Experiment gives Ti (P63/mmc) a density of 4.507 g/cm³ (hexagonal, 298 K) and a = 2.95, c = 4.68 Å (hcp (α), 293 K, X-ray diffraction). According to PBEsol, α-titanium in P63/mmc has a mass per unit volume of 4.740 g/cc, a ⟨d_NN⟩ of 2.845 Å, a lattice parameter along the a axis of 2.901 Å, a c-axis lattice parameter of 4.600 Å and a mean Ti-site bond distance (CN = 12) of 2.873 Å.
According to r2SCAN, TiPdGe in P4/nmm has a mass per unit volume of 7.879 g/cc, a ⟨d_NN⟩ of 2.590 Å, a lattice parameter along the a axis of 3.780 Å, a c-axis lattice parameter of 6.694 Å and a mean Ti-site bond distance (CN = 12) of 2.761 Å.
According to PBE, Ca2AlTaO6 in P4/mmm has a mass per unit volume of 5.371 g/cc, a ⟨d_NN⟩ of 2.054 Å, a lattice parameter along the a axis of 3.908 Å, a c-axis lattice parameter of 7.776 Å and a mean Ca-site bond distance (CN = 12) of 2.773 Å.
According to PBE, monoclinic ordered Hg0.25Mg0.75S in Cm has a mass per unit volume of 3.479 g/cc, a ⟨d_NN⟩ of 2.480 Å, a lattice parameter along the a axis of 15.00 Å, a b-axis lattice constant of 4.101 Å, a c-axis lattice parameter of 7.064 Å and a lattice angle β of the conventional cell of 118.0 degrees.
According to r2SCAN, tetragonal Zr2Ba3Te7 in I4/mmm has a mass per unit volume of 5.436 g/cc, a ⟨d_NN⟩ of 3.033 Å, a lattice parameter along the a axis of 5.635 Å, a c-axis lattice parameter of 28.62 Å and an average distance from the Te site to its first coordination shell of 2.851 Å.
At the PBE level, cubic ordered Zn0.5Cd0.5Rh2O4 in F-43m shows a mass per unit volume of 7.079 g/cc, a ⟨d_NN⟩ of 2.066 Å, a lattice parameter along the a axis of 8.764 Å and a mean Cd-site bond distance (CN = 4) of 2.172 Å.
At the PBE level, orthorhombic GeTiCSn in Pmm2 shows a mass per unit volume of 5.320 g/cc, a ⟨d_NN⟩ of 2.220 Å, a lattice parameter along the a axis of 3.455 Å, a b-axis lattice constant of 3.466 Å, a c-axis lattice parameter of 6.548 Å and a mean Ti-site bond distance (CN = 2) of 2.020 Å.
Measurements on InP (F-43m) find a density of 4.81 g/cm³. Measurements on InP (P63mc) find a = 4.142, c = 6.801 Å (nanostructure, X-ray diffraction). At the PBE level, wurtzite indium monophosphide in P63mc shows a mass per unit volume of 4.580 g/cc, a ⟨d_NN⟩ of 2.577 Å, a lattice parameter along the a axis of 4.205 Å, a c-axis lattice parameter of 6.901 Å and a mean P-site bond distance (CN = 4) of 2.580 Å.
Experimentally, MgSe (rock salt, Fm-3m) has a density of 4.2 g/cm³. According to PBE, zinc-blende magnesium selenide in F-43m has a mass per unit volume of 3.185 g/cc, a ⟨d_NN⟩ of 2.596 Å, a lattice parameter along the a axis of 5.995 Å and a mean Se-site bond distance (CN = 4) of 2.596 Å.
Experimentally, Ta (Im-3m) has a density of 16.65 g/cm³ (initial density of shock-compression samples). According to PBE, hexagonal close-packed elemental tantalum has a mass per unit volume of 16.07 g/cc, a ⟨d_NN⟩ of 2.901 Å, a lattice parameter along the a axis of 2.901 Å, a c-axis lattice parameter of 5.131 Å and a mean Ta-site bond distance (CN = 12) of 2.982 Å.
When unstrained Ga (Cmce) is measured, the density is 5.904 g/cm³ (near STP). At the PBE level, elemental gallium-II in I-43d (-1.5% [110] uniaxial strain) shows a mass per unit volume of 6.116 g/cc, a ⟨d_NN⟩ of 2.832 Å, a shortest Ga–neighbor distance in the first coordination shell of 2.827 Å, a longest Ga–X distance (X = first-shell neighbor) of 2.882 Å and a mean transverse strain ε_trans of 0.753 %.
Experiment gives V3Al (Pm-3n) a = 4.83 Å (X-ray powder diffraction). At the PBE level, V3Al in Pm-3n shows a mass per unit volume of 5.372 g/cc, a ⟨d_NN⟩ of 2.475 Å, a lattice parameter along the a axis of 4.808 Å and a mean Al-site bond distance (CN = 12) of 2.688 Å.
According to PBE, cubic Os2RbS6 in Fd-3m has a mass per unit volume of 4.957 g/cc, a ⟨d_NN⟩ of 2.478 Å, a lattice parameter along the a axis of 12.08 Å and a mean Rb-site bond distance (CN = 6) of 3.571 Å.
As measured, InS (Pnnm) has a density of 5.18 g/cm³. At the PBE+D3(BJ) level, cubic indium(II) sulfide in Fm-3m shows a mass per unit volume of 5.513 g/cc, a ⟨d_NN⟩ of 2.807 Å, a lattice parameter along the a axis of 5.614 Å and a shortest distance between indium and a neighbouring atom of 2.807 Å.
According to PBEsol, VW2CN2 in P3m1 has a mass per unit volume of 13.12 g/cc, a ⟨d_NN⟩ of 2.133 Å, a lattice parameter along the a axis of 2.844 Å, a c-axis lattice parameter of 8.289 Å and a mean V-site bond distance (CN = 6) of 2.119 Å.
At the r2SCAN level, monoclinic CSi7 in Pm shows a mass per unit volume of 2.499 g/cc, a ⟨d_NN⟩ of 2.137 Å, a lattice parameter along the a axis of 6.038 Å, a b-axis lattice constant of 3.623 Å, a c-axis lattice parameter of 6.337 Å and a lattice angle β of the conventional cell of 90.40 degrees.
According to PBEsol, tetragonal MoZrSe5 in I4mm has a mass per unit volume of 3.442 g/cc, a ⟨d_NN⟩ of 2.398 Å, a lattice parameter along the a axis of 6.736 Å, a c-axis lattice parameter of 12.38 Å and a mean Se-site bond distance (CN = 2) of 2.466 Å.
When LaS (Fm-3m) is measured, the density is 5.75 g/cm³ (cubic) and a = 5.84 Å (rock-salt). At the PBEsol level, rock-salt lanthanum monosulphide shows a mass per unit volume of 5.794 g/cc, a ⟨d_NN⟩ of 2.904 Å, a lattice parameter along the a axis of 5.809 Å and a mean La-site bond distance (CN = 6) of 2.904 Å.
According to PBEsol, cubic RuSi2 in Fm-3m has a mass per unit volume of 5.861 g/cc, a ⟨d_NN⟩ of 2.437 Å, a lattice parameter along the a axis of 5.627 Å and a mean Ru-site bond distance (CN = 8) of 2.437 Å.
At the r2SCAN level, rhombohedral ordered CdSe0.5Te0.5 in R3m shows a mass per unit volume of 5.596 g/cc, a ⟨d_NN⟩ of 2.704 Å, a lattice parameter along the a axis of 4.490 Å, a c-axis lattice parameter of 22.00 Å and a shortest distance between cadmium and a neighbouring atom of 2.655 Å.
At the PBE+D3(BJ) level, rhombohedral HfCdBr6 in R3 shows a mass per unit volume of 5.144 g/cc, a ⟨d_NN⟩ of 2.642 Å, a lattice parameter along the a axis of 6.773 Å, a c-axis lattice parameter of 18.78 Å and a mean Hf-site bond distance (CN = 6) of 2.622 Å.
According to r2SCAN, orthorhombic MoW2N3 in Imm2 (Imm2-ordered, unlike-pair fraction 42%) has a mass per unit volume of 13.70 g/cc, a ⟨d_NN⟩ of 2.165 Å, a lattice parameter along the a axis of 2.858 Å, a b-axis lattice constant of 17.29 Å and a c-axis lattice parameter of 4.963 Å.
According to rev-vdW-DF2, tetragonal SnCdTe2 in P4mm has a mass per unit volume of 6.440 g/cc, a ⟨d_NN⟩ of 2.986 Å, a lattice parameter along the a axis of 5.573 Å, a c-axis lattice parameter of 4.037 Å and a mean Te-site bond distance (CN = 4) of 3.044 Å.
At the PBEsol level, trigonal GaIn2S3 in P-3m1 shows a mass per unit volume of 5.329 g/cc, a ⟨d_NN⟩ of 2.709 Å, a lattice parameter along the a axis of 3.878 Å, a c-axis lattice parameter of 9.466 Å and a mean S-site bond distance (CN = 6) of 2.739 Å.